Crystal  Symmetry  lab value  Theory  Remark  Result
TlNiAsO₄  No. 148  -  r2SCAN  -  largest atom-resolved magnetic moment 1.66 μ_B; spontaneous magnetization 0.00 T; energy advantage of parallel spin alignment over the best alternative arrangement -8 meV per magnetic atom
B2 FeRh  Pm-3m  ordered moment 3 μB (CsCl structure, for Fe, neutron scattering), saturation moment per atom 1.85 μB (CsCl-type, polycrystal, 52.0 at.% Rh; high-temperature ferromagnetic phase, extrapolated to 0 K, magnetization)  r2SCAN  -  largest atom-resolved magnetic moment 3.43 μ_B; spontaneous magnetization 1.92 T; absolute DOS spin polarization at EF 82 %; energy advantage of parallel spin alignment over the best alternative arrangement 56 meV per magnetic atom
ScTiO  No. 164  -  r2SCAN  -  largest atom-resolved magnetic moment 0.28 μ_B; spontaneous magnetization 0.00 T; absolute DOS spin polarization at EF 0.00 %; energy advantage of parallel spin alignment over the best alternative arrangement -7 meV per magnetic atom
Sc₂Zr₂Co₂In₅  No. 10  -  r2SCAN  -  largest atom-resolved magnetic moment 1.06 μ_B; spontaneous magnetization 0.00 T; absolute DOS spin polarization at EF 0.00 %; energy advantage of parallel spin alignment over the best alternative arrangement -21 meV per magnetic atom
La₄Cu  No. 12  -  r2SCAN  -  largest atom-resolved magnetic moment 0.14 μ_B; spontaneous magnetization 0.00 T; absolute DOS spin polarization at EF 0.00 %; energy advantage of parallel spin alignment over the best alternative arrangement -12 meV per magnetic atom
MnFeAs  No. 189  MnFeAs (P4/nmm): ordered moment 3.6 μB (for Mn, neutron diffraction)  r2SCAN  the magnetic order is undecided  largest atom-resolved magnetic moment 3.75 μ_B; spontaneous magnetization 0.00 T; absolute DOS spin polarization at EF 0.00 %; energy advantage of parallel spin alignment over the best alternative arrangement -5 meV per magnetic atom
Sn2MoO6  P21/c  -  HSE06  -  largest atom-resolved magnetic moment 1.09 μ_B; spontaneous magnetization 0.00 T; energy advantage of parallel spin alignment over the best alternative arrangement -11 meV per magnetic atom
Mn₂Co  No. 139  -  r2SCAN  -  largest atom-resolved magnetic moment 3.40 μ_B; spontaneous magnetization 0.00 T; absolute DOS spin polarization at EF 0.00 %; energy advantage of parallel spin alignment over the best alternative arrangement -183 meV per magnetic atom
Y₂V₂O₇  No. 227  -  r2SCAN+U  -  largest atom-resolved magnetic moment 0.85 μ_B; spontaneous magnetization 0.19 T; energy advantage of parallel spin alignment over the best alternative arrangement 6 meV per magnetic atom
Ni₆O₇  No. 2  -  r2SCAN+U  -  largest atom-resolved magnetic moment 1.66 μ_B; spontaneous magnetization 0.00 T; energy advantage of parallel spin alignment over the best alternative arrangement -53 meV per magnetic atom
Mg₂MnGa₃  No. 166  -  r2SCAN  -  largest atom-resolved magnetic moment 3.07 μ_B; spontaneous magnetization 0.00 T; absolute DOS spin polarization at EF 0.00 %; energy advantage of parallel spin alignment over the best alternative arrangement -76 meV per magnetic atom
VAlB  No. 63  -  r2SCAN  the magnetic order is undecided  largest atom-resolved magnetic moment 0.20 μ_B; spontaneous magnetization 0.09 T; absolute DOS spin polarization at EF 30 %; energy advantage of parallel spin alignment over the best alternative arrangement 0.0 meV per magnetic atom
Y₁₁Ta₅O₂₈  No. 12  -  r2SCAN  -  largest atom-resolved magnetic moment 0.12 μ_B; spontaneous magnetization 0.04 T
TiV2O4  Imma  -  r2SCAN+U  -  largest atom-resolved magnetic moment 2.11 μ_B; spontaneous magnetization 0.00 T; energy advantage of parallel spin alignment over the best alternative arrangement -212.9 meV per magnetic atom
VFe₂AlB₄  No. 47  -  r2SCAN  -  largest atom-resolved magnetic moment 1.53 μ_B; spontaneous magnetization 0.00 T; absolute DOS spin polarization at EF 0.00 %; energy advantage of parallel spin alignment over the best alternative arrangement -27 meV per magnetic atom
MoCr₃  No. 63  -  r2SCAN  -  largest atom-resolved magnetic moment 2.60 μ_B; spontaneous magnetization 0.02 T; absolute DOS spin polarization at EF 5 %
Zr₃In₂N  No. 213  -  r2SCAN  the magnetic order is undecided  largest atom-resolved magnetic moment 0.06 μ_B; spontaneous magnetization 0.05 T; absolute DOS spin polarization at EF 37 %; energy advantage of parallel spin alignment over the best alternative arrangement 2 meV per magnetic atom
V₂Mn₃Al  No. 164  -  r2SCAN  -  largest atom-resolved magnetic moment 3.02 μ_B; spontaneous magnetization 0.59 T; absolute DOS spin polarization at EF 57 %
Sc₃MgIn₄  No. 139  -  r2SCAN  the magnetic order is undecided  largest atom-resolved magnetic moment 0.38 μ_B; spontaneous magnetization 0.06 T; absolute DOS spin polarization at EF 10 %; energy advantage of parallel spin alignment over the best alternative arrangement 1 meV per magnetic atom
Ti3MnCo4  Im-3m  -  r2SCAN  -  largest atom-resolved magnetic moment 3.41 μ_B; spontaneous magnetization 0.76 T; absolute DOS spin polarization at EF 78 %; energy advantage of parallel spin alignment over the best alternative arrangement 111 meV per magnetic atom
LiCrP2O7  C2  -  r2SCAN+U  -  largest atom-resolved magnetic moment 2.43 μ_B; spontaneous magnetization 0.00 T; energy advantage of parallel spin alignment over the best alternative arrangement -1 meV per magnetic atom
Ni₅Ge  No. 67  -  r2SCAN  -  largest atom-resolved magnetic moment 0.62 μ_B; spontaneous magnetization 0.00 T; absolute DOS spin polarization at EF 0.00 %; energy advantage of parallel spin alignment over the best alternative arrangement -4 meV per magnetic atom
BaMnS₂  No. 62  -  r2SCAN  -  largest atom-resolved magnetic moment 4.01 μ_B; spontaneous magnetization 0.00 T; energy advantage of parallel spin alignment over the best alternative arrangement -152 meV per magnetic atom
V₅Te₈  No. 12  -  r2SCAN+rVV10  -  largest atom-resolved magnetic moment 1.97 μ_B; spontaneous magnetization 0.33 T; absolute DOS spin polarization at EF 80 %; energy advantage of parallel spin alignment over the best alternative arrangement 16 meV per magnetic atom
Y₂Zr₂N₃  No. 166  -  r2SCAN  -  largest atom-resolved magnetic moment 0.09 μ_B; spontaneous magnetization 0.00 T; absolute DOS spin polarization at EF 0.00 %; energy advantage of parallel spin alignment over the best alternative arrangement -11 meV per magnetic atom
Ca₈Ni  No. 225  -  r2SCAN  the magnetic order is undecided  largest atom-resolved magnetic moment 0.04 μ_B; spontaneous magnetization 0.01 T; absolute DOS spin polarization at EF 2 %
CrV(P₂O₇)₂  No. 1  -  r2SCAN+U  the magnetic order is undecided  largest atom-resolved magnetic moment 2.41 μ_B; spontaneous magnetization 0.14 T; energy advantage of parallel spin alignment over the best alternative arrangement 1 meV per magnetic atom
NbFeB  No. 189  -  r2SCAN  -  largest atom-resolved magnetic moment 1.82 μ_B; spontaneous magnetization 0.13 T; absolute DOS spin polarization at EF 28 %; energy advantage of parallel spin alignment over the best alternative arrangement -128 meV per magnetic atom
Fe5Ni  Cmmm  -  r2SCAN  -  largest atom-resolved magnetic moment 3.03 μ_B; spontaneous magnetization 2.45 T; absolute DOS spin polarization at EF 49 %; energy advantage of parallel spin alignment over the best alternative arrangement 147 meV per magnetic atom
Heusler Co2NbAl  Fm-3m  ordered moment 0.67 μB (for Co), saturation moment per atom 0.338 μB (L2_1)  r2SCAN  -  largest atom-resolved magnetic moment 1.20 μ_B; spontaneous magnetization 0.45 T; absolute DOS spin polarization at EF 100 %; energy advantage of parallel spin alignment over the best alternative arrangement 124 meV per magnetic atom
SmCo2Ge2  I4/mmm  -  r2SCAN  4f moments left out  largest atom-resolved magnetic moment 1.02 μ_B; spontaneous magnetization 0.00 T; absolute DOS spin polarization at EF 0.00 %; energy advantage of parallel spin alignment over the best alternative arrangement -48 meV per magnetic atom
Fe3Pd4  C2/m  -  r2SCAN  -  largest atom-resolved magnetic moment 3.29 μ_B; spontaneous magnetization 1.26 T; absolute DOS spin polarization at EF 55 %; energy advantage of parallel spin alignment over the best alternative arrangement 20 meV per magnetic atom